Computed values

When CoCO3 (R-3c) is calculated with HSE06+D3 (remark: D3 may have made this false), the calculated band gap is 4.39 eV.
When alpha-lanthanum carbide is calculated with r²SCAN+D3, the energy of formation is -0.32 eV per atom. Experiment gives it a formation enthalpy of -17 kcal/mol, or -0.246 eV/atom (298 K).
We ran vdW-DF-cx on spinel Mn ferrite (Fd3̄m, No. 227) and found that its isotropic shear modulus is 47.8 GPa, its isotropic Young's modulus is 131 GPa, its isotropic Poisson's ratio is 0.365, its elastic constant C11 is 203 GPa, its elastic constant C12 is 140 GPa and its elastic constant C13 is 140 GPa.
We ran r²SCANh on orthorhombic tritantalum pentanitride (Cmcm, No. 63) (remark: the highest polar mode's) and found that its TO phonon at Γ is 867 cm⁻¹.
When rock-salt europium(II) oxide is calculated with r²SCAN+D4, the isotropic shear modulus is 66.7 GPa, the isotropic Young's modulus is 166 GPa, the isotropic Poisson's ratio is 0.242, the elastic constant C11 is 224 GPa, the elastic constant C12 is 48.9 GPa and the elastic constant C13 is 48.9 GPa. Experimentally, it has a C11 of 192 GPa (single crystal, 78 K, ultrasonic velocities) and a C12 of 42 GPa (ultrasonic velocity).
When 2H-tin(IV) sulfide is calculated with PBEsol, the volume is 23.4 Å³ per atom.
We ran revPBE+D3 on omega-tungsten diboride and found that its bulk modulus is 343 GPa. In experiments on it, the bulk modulus is 349 GPa (powder, ultrasonic).
When hexagonal LiBa₄Ta₃O₁₂ (P6₃mc, No. 186) is calculated with r²SCANh, the volume is 13.8 Å³ per atom. Measurements on LiBa4Ta3O12 (P63mc) find a volume of 13.91 Å³/atom (diffraction).
We ran PBEsol on zinc-blende AlP (F-43m) and found that its TO phonon at Γ is 434 cm⁻¹. When it is measured, the zone-centre TO phonon is 440 cm⁻¹ (zincblende).
We ran optB86b-vdW on L12 YPd3 (Pm-3m) and found that its energy of formation is -0.89 eV per atom. In the lab, it shows a formation enthalpy of -316 kJ/mol, or -0.8188 eV/atom (direct synthesis calorimetry).
When diopside (CaMgSi2O6) (C2/c) is calculated with RPBE, the elastic constant C33 is 238 GPa, the elastic constant C44 is 68.4 GPa and the elastic constant C66 is 53.0 GPa.
We ran r2SCAN on Tl4CdI6 (P4/mnc) and found that its volume is 38.6 Å³ per atom. Measurements on it find a volume of 37.20 Å³/atom (293 K, diffraction).